Simulation summary

## FePO3 (space group R3m), -0.5% biaxial strain in the (0001) plane
PET-OMat-S (machine-learned potential) results
volume per atom: 13.5 Å³/atom

## Nb₂IrCo₅ (space group Amm2)
PBEsol results
volume per atom: 12.2 Å³/atom

## In3AlO6 (space group Cm), at 4 GPa
PBE results
volume per atom: 12.8 Å³/atom

## ordered Ti₀.₇₅Zr₀.₂₅Si₂ (space group Cm)
PET-MAD-S 1.6 (machine-learned potential) results
volume per atom: 14.8 Å³/atom

## Mg₂HfGeO₆ (space group R3)
PET-OMat-S+D3(BJ) (machine-learned potential) results
volume per atom: 10.6 Å³/atom

## diniobium carbide (Nb₂C) (space group P3̄m1)
PET-OMAD-S (machine-learned potential) results
volume per atom: 13.8 Å³/atom

## LiLu4AlTe8 (space group F-43m)
MACE-MPA-0 (machine-learned potential) results
volume per atom: 33.1 Å³/atom

## cadmium germanium arsenide (CdGeAs₂) (space group Aem2), +1.6% biaxial strain in the (100) plane
PBEsol results
volume per atom: 25.7 Å³/atom

## zinc-blende gallium arsenide, +3% biaxial strain in the (001) plane
bond-order (force field) results
volume per atom: 23.4 Å³/atom
measured: unstrained GaAs (F-43m): volume = 22.59 Å³/atom (diffraction)

## K₂WAgBr₆ (space group Fm3̄m), at 1 GPa
PET-MAD-S 1.6 (machine-learned potential) results
volume per atom: 30.1 Å³/atom

## CdI2-type hafnium disulfide
PBE+D3(BJ) results
volume per atom: 21.5 Å³/atom

## MgLu₂S₄ (space group I4̄2d)
MACE-MPA-0+D3(BJ) (machine-learned potential) results
volume per atom: 18.7 Å³/atom
measured: MgLu2S4 (Fd-3m): volume = 23.44 Å³/atom (diffraction)

## Al₃PSb₂ (space group P3m1)
PBEsol results
volume per atom: 26.1 Å³/atom

## MnFePd₃Ni₃ (space group P4mm), -1% biaxial strain in the (001) plane
MACE-MPA-0 (machine-learned potential) results
volume per atom: 13.2 Å³/atom

## Cu₆GaGe (space group Pmm2)
PET-OMAD-S (machine-learned potential) results
volume per atom: 12.1 Å³/atom

## NiAs-type titanium arsenide
LDA results
volume per atom: 16.8 Å³/atom